When Cs4 Cu3 F10 [C2] is calculated with r2SCAN and HSE06, the ε<sub>∞</sub> is 2.32, the ionic dielectric constant ε<sub>ion</sub> is 4.65, the index of refraction is 1.52, the birefringence is 0.027, the optical reflectivity at photon energies below E<sub>g</sub> is 0.043 and the clamped-ion polarisability is 22.8 Å³ per formula unit.
We ran HSE on Bi1 H1 O12 P4 [P-1] and found that its ε<sub>∞</sub> is 2.76, its index of refraction is 1.66, its birefringence is 0.042, its optical reflectivity at photon energies below E<sub>g</sub> is 0.062 and its clamped-ion polarisability is 20.3 Å³ per formula unit.
We ran r²SCAN on Ca10 F2 O24 S3 Si3 [P-6] (remark: has imaginary modes) and found that its ε<sub>∞</sub> is 2.78, its ionic dielectric constant ε<sub>ion</sub> is 7.37, its index of refraction is 1.67, its birefringence is 0.007, its optical reflectivity at photon energies below E<sub>g</sub> is 0.063 and its clamped-ion polarisability is 47.2 Å³ per formula unit.
When Ba1 Co1 O5 Sm2 [Immm] is calculated with HSE, the ε<sub>∞</sub> is 4.20, the index of refraction is 2.05, the birefringence is 0.025, the optical reflectivity at photon energies below E<sub>g</sub> is 0.118 and the clamped-ion polarisability is 16.1 Å³ per formula unit.
We ran HSE on lithium nitridoferrate(III) (Li<sub>3</sub>FeN<sub>2</sub>) [Ibam] and found that its ε<sub>∞</sub> is 5.55, its index of refraction is 2.36, its birefringence is 0.493, its optical reflectivity at photon energies below E<sub>g</sub> is 0.163 and its clamped-ion polarisability is 7.92 Å³ per formula unit.
We ran HSE on Mo1 O5 Si1 Sr1 [C2/c] and found that its ε<sub>∞</sub> is 6.48, its index of refraction is 2.54, its birefringence is 1.628, its optical reflectivity at photon energies below E<sub>g</sub> is 0.190 and its clamped-ion polarisability is 15.8 Å³ per formula unit.
We ran HSE on C1 N6 Sc1 Si4 Y1 [P6<sub>3</sub>mc] and found that its ε<sub>∞</sub> is 5.31, its index of refraction is 2.31, its birefringence is 0.061, its optical reflectivity at photon energies below E<sub>g</sub> is 0.156 and its clamped-ion polarisability is 20.6 Å³ per formula unit.
We ran HSE on Ca1 F3 In1 [R3m] and found that its ε<sub>∞</sub> is 2.96, its index of refraction is 1.72, its birefringence is 0.027, its optical reflectivity at photon energies below E<sub>g</sub> is 0.070 and its clamped-ion polarisability is 8.30 Å³ per formula unit.
We ran r2SCAN and r2SCAN+rVV10 on iridium tribromide (IrBr<sub>3</sub>) [C2/m] and found that its ε<sub>∞</sub> is 5.46, its ionic dielectric constant ε<sub>ion</sub> is 0.40, its index of refraction is 2.34, its birefringence is 0.404, its optical reflectivity at photon energies below E<sub>g</sub> is 0.161 and its clamped-ion polarisability is 14.9 Å³ per formula unit.
Measurements on HgSe (F-43m) find an electronic permittivity of 12.2 and a refractive index of 3.46 (at 589 nm). We ran r2SCAN and r2SCAN+rVV10 on cinnabar-type mercury(II) selenide and found that its ε<sub>∞</sub> is 10.1, its ionic dielectric constant ε<sub>ion</sub> is 12.9, its index of refraction is 3.18, its birefringence is 0.382, its optical reflectivity at photon energies below E<sub>g</sub> is 0.272 and its clamped-ion polarisability is 9.38 Å³ per formula unit.
When Ba6 F34 Mg11 [P-1] is calculated with HSE, the ε<sub>∞</sub> is 2.13, the index of refraction is 1.46, the birefringence is 0.011, the optical reflectivity at photon energies below E<sub>g</sub> is 0.035 and the clamped-ion polarisability is 43.8 Å³ per formula unit.
We ran r2SCAN and r2SCAN+rVV10 on O1 Si1 Sr3 [Pnma] and found that its ε<sub>∞</sub> is 11.4, its ionic dielectric constant ε<sub>ion</sub> is 15.6, its index of refraction is 3.37, its birefringence is 0.026, its optical reflectivity at photon energies below E<sub>g</sub> is 0.294 and its clamped-ion polarisability is 23.4 Å³ per formula unit.
We ran r²SCAN on lanthanum indium oxide (LaInO<sub>3</sub>) [P6<sub>3</sub>/mmc] and found that its ε<sub>∞</sub> is 4.18, its ionic dielectric constant ε<sub>ion</sub> is 15.1, its index of refraction is 2.04, its birefringence is 0.025, its optical reflectivity at photon energies below E<sub>g</sub> is 0.118 and its clamped-ion polarisability is 9.64 Å³ per formula unit.
When Ga1 Ir1 O5 Sr1 [C2/c] is calculated with HSE, the ε<sub>∞</sub> is 6.55, the index of refraction is 2.56, the birefringence is 0.854, the optical reflectivity at photon energies below E<sub>g</sub> is 0.192 and the clamped-ion polarisability is 16.1 Å³ per formula unit.
When Ca2 N1 Nb1 O3 [Cmc2<sub>1</sub>] is calculated with r²SCAN, the ε<sub>∞</sub> is 4.46, the ionic dielectric constant ε<sub>ion</sub> is 10.2, the index of refraction is 2.11, the birefringence is 0.211, the optical reflectivity at photon energies below E<sub>g</sub> is 0.128 and the clamped-ion polarisability is 12.6 Å³ per formula unit.
When Cu2 Mg1 O4 [I4<sub>1</sub>/a] is calculated with HSE, the ε<sub>∞</sub> is 7.12, the index of refraction is 2.67, the birefringence is 0.592, the optical reflectivity at photon energies below E<sub>g</sub> is 0.207 and the clamped-ion polarisability is 10.8 Å³ per formula unit.
We ran r²SCAN on Ba2 Hf1 N4 Ti1 [P4mm] and found that its ε<sub>∞</sub> is 7.03, its ionic dielectric constant ε<sub>ion</sub> is 22.4, its index of refraction is 2.65, its birefringence is 0.123, its optical reflectivity at photon energies below E<sub>g</sub> is 0.205 and its clamped-ion polarisability is 21.6 Å³ per formula unit.
We ran HSE on Cd1 N3 O6 Rb1 [R3] and found that its ε<sub>∞</sub> is 2.61, its index of refraction is 1.62, its birefringence is 0.006, its optical reflectivity at photon energies below E<sub>g</sub> is 0.055 and its clamped-ion polarisability is 12.9 Å³ per formula unit.
When Mn1 P2 Rb2 S6 [P2<sub>1</sub>/c] is calculated with HSE, the ε<sub>∞</sub> is 3.96, the index of refraction is 1.99, the birefringence is 0.238, the optical reflectivity at photon energies below E<sub>g</sub> is 0.110 and the clamped-ion polarisability is 32.9 Å³ per formula unit.
When Hg3Te2Cl2 (I213) is measured, the refractive index is 2.68 (at 700 nm, measured dispersion). We ran r2SCAN and r2SCAN+rVV10 on Hg3Te2Cl2 [I213] and found that its ε<sub>∞</sub> is 6.83, its ionic dielectric constant ε<sub>ion</sub> is 13.8, its index of refraction is 2.61, its birefringence is 0.000, its optical reflectivity at photon energies below E<sub>g</sub> is 0.199 and its clamped-ion polarisability is 31.8 Å³ per formula unit.
We ran HSE on trimanganese tellurate (Mn<sub>3</sub>TeO<sub>6</sub>) [R-3] and found that its ε<sub>∞</sub> is 3.76, its index of refraction is 1.94, its birefringence is 0.011, its optical reflectivity at photon energies below E<sub>g</sub> is 0.102 and its clamped-ion polarisability is 14.0 Å³ per formula unit.
We ran HSE on B2 Ca1 Mn1 O6 [R-3] and found that its ε<sub>∞</sub> is 4.01, its index of refraction is 2.00, its birefringence is 0.310, its optical reflectivity at photon energies below E<sub>g</sub> is 0.112 and its clamped-ion polarisability is 12.0 Å³ per formula unit.
Experiment gives NaMgF3 (Pnma) a refractive index of 1.364 (at 589 nm, 298 K, mean refractive index in sodium light) and a size of the birefringence of 0.003 (neighborite, at 589 nm). When neighborite (sodium magnesium trifluoride) is calculated with r²SCAN, the ε<sub>∞</sub> is 1.90, the ionic dielectric constant ε<sub>ion</sub> is 4.89, the index of refraction is 1.38, the birefringence is 0.001, the optical reflectivity at photon energies below E<sub>g</sub> is 0.025 and the clamped-ion polarisability is 3.07 Å³ per formula unit.
We ran GGA-PBEsol on Gd2Si2O7 [Pnma] and found that its ε<sub>∞</sub> is 3.53, its ionic dielectric constant ε<sub>ion</sub> is 7.59, its index of refraction is 1.88, its birefringence is 0.017, its optical reflectivity at photon energies below E<sub>g</sub> is 0.093 and its clamped-ion polarisability is 15.7 Å³ per formula unit.
When La3CuSnSe7 [P63] is calculated with r2SCAN and r2SCAN+rVV10, the ε<sub>∞</sub> is 8.10, the ionic dielectric constant ε<sub>ion</sub> is 8.65, the index of refraction is 2.85, the birefringence is 0.032, the optical reflectivity at photon energies below E<sub>g</sub> is 0.230 and the clamped-ion polarisability is 52.7 Å³ per formula unit.
In the lab, BaCa(CO3)2 (P321) shows a refractive index of 1.672 (paralstonite, at 589 nm, in the basal plane). We ran HSE on barium calcium carbonate (BaCa(CO<sub>3</sub>)<sub>2</sub>) [P321] and found that its ε<sub>∞</sub> is 2.61, its index of refraction is 1.62, its birefringence is 0.140, its optical reflectivity at photon energies below E<sub>g</sub> is 0.056 and its clamped-ion polarisability is 11.1 Å³ per formula unit.
We ran r²SCAN on Ba2 Hf1 O4 [I4/mmm] and found that its ε<sub>∞</sub> is 4.07, its ionic dielectric constant ε<sub>ion</sub> is 25.0, its index of refraction is 2.02, its birefringence is 0.026, its optical reflectivity at photon energies below E<sub>g</sub> is 0.114 and its clamped-ion polarisability is 14.1 Å³ per formula unit.
When Bi1 Mg3 Sb1 [P3m1] is calculated with HSE, the ε<sub>∞</sub> is 13.3, the index of refraction is 3.64, the birefringence is 0.248, the optical reflectivity at photon energies below E<sub>g</sub> is 0.324 and the clamped-ion polarisability is 25.6 Å³ per formula unit.
When Mg4 S1 Se3 [Pm-3m] is calculated with r²SCAN, the ε<sub>∞</sub> is 5.53, the ionic dielectric constant ε<sub>ion</sub> is 14.1, the index of refraction is 2.35, the birefringence is 0.000, the optical reflectivity at photon energies below E<sub>g</sub> is 0.163 and the clamped-ion polarisability is 22.7 Å³ per formula unit.
When Rb2PbO3 [Cmc21] is calculated with HSE, the ε<sub>∞</sub> is 3.28, the index of refraction is 1.81, the birefringence is 0.207, the optical reflectivity at photon energies below E<sub>g</sub> is 0.083 and the clamped-ion polarisability is 12.6 Å³ per formula unit.
When Ge1 Se4 Sn1 Sr2 [P2/m] is calculated with r2SCAN and r2SCAN+rVV10 (remark: has imaginary modes), the ε<sub>∞</sub> is 8.71, the index of refraction is 2.95, the birefringence is 0.317, the optical reflectivity at photon energies below E<sub>g</sub> is 0.244, the clamped-ion polarisability is 38.2 Å³ per formula unit and the wavenumber of the highest-lying longitudinal polar phonon is 200 1/cm.
We ran HSE on Nb1 S4 Te1 [P-1] and found that its ε<sub>∞</sub> is 9.56, its index of refraction is 3.09, its birefringence is 1.371, its optical reflectivity at photon energies below E<sub>g</sub> is 0.261 and its clamped-ion polarisability is 25.4 Å³ per formula unit.